Simulation summary

Compound	Symmetry	experiment	Theory	Result
Li5Cu2O4(O2)2	Pm	-	DFT-PBE	E_form -1.1 eV atom⁻¹
CaMgP2Se6	Pc	-	r2SCAN+rVV10	density 4.21 g cm⁻³; cohesive energy 3.58 eV atom⁻¹
KTiF4	P2_1/m	-	r2SCAN+U	calculated minimum vertical gap between the valence and conduction bands 2.23 eV
TlSe-type TlInS2	I4/mcm	TlInS2 (monoclinic layered, C2/c): smallest direct gap 2.28 eV (300 K, optical measurements)	hybrid DFT (HSE06)	calculated minimum vertical gap between the valence and conduction bands 1.53 eV; density 6.00 g cm⁻³; ΔE vs. competing phases 26 meV atom⁻¹
TlCl	P213	TlCl (Pm-3m): volume 29.68 Å³/atom (diffraction)	r2SCAN+rVV10	mean atomic volume 30 Å^3/atom
Ac2CuO4	I4/mmm	-	DFT (r2SCAN)	net spin moment 0.0 Bohr magnetons per atom
Cs9Cr2P4H5	I4/mmm	-	r2SCAN+rVV10	density 3.61 g cm⁻³; ΔE vs. competing phases 61 meV atom⁻¹; cohesive energy 2.38 eV atom⁻¹
NaLaReH7	P-42_1m	-	DFT-PBEsol	density 5.28 g cm⁻³